DFT results

With DFT-PBE, we obtain for alpha-GdC2 a cell parameter a of 3.735 Å and a unit-cell edge length c of 6.269 Å. When it is measured, a = 3.718, c = 6.275 Å (α, tetragonal CaC2 type). With SCAN, we obtain for B2 PdIn a cell parameter a of 3.255 Å. Measurements on PdIn (Pm-3m) find a = 3.246 Å (CsCl type). With PBE0, we obtain for C16 Zr2Ni [I4/mcm, no. 140] a cell parameter a of 6.433 Å and a unit-cell edge length c of 5.293 Å. In the lab, it shows a = 6.483, c = 5.267 Å (CuAl2 (C16) type, 298 K). With PBE+D3, we obtain for columbite CoNb2O6 (remark: D3 may have made this false) a cell parameter a of 14.122 Å, a cell length b of 5.739 Å and a unit-cell edge length c of 5.036 Å. When it is measured, a = 14.134, b = 5.702, c = 5.038 Å (orthorhombic columbite, 2.5 K, Pbcn setting, diffraction, on the paper's own axes). Calculations on tetragonal YVO4 [I41/amd, no. 141] with r2SCAN+D3 yield a cell parameter a of 7.107 Å and a unit-cell edge length c of 6.273 Å. In the lab, it shows a = 7.123, c = 6.291 Å (zircon). Calculations on cubic NaBrO3 [P213, no. 198] with rev-vdW-DF2 yield a cell parameter a of 6.694 Å. In the lab, NaBrO3 (P213) shows a = 6.72 Å (G0_1 (NaClO3 type), diffraction). Calculations on half-Heusler MnIrSn with BEEF-vdW yield a cell parameter a of 6.199 Å. Experiment gives it a = 6.182 Å (diffraction). Calculations on orthorhombic BaSi2O5 [Pnma, no. 62] with r2SCANh yield a cell parameter a of 13.538 Å, a cell length b of 7.687 Å and a unit-cell edge length c of 4.628 Å. As measured, it has a = 13.538, b = 7.696, c = 4.636 Å (powder XRD, on the paper's own axes).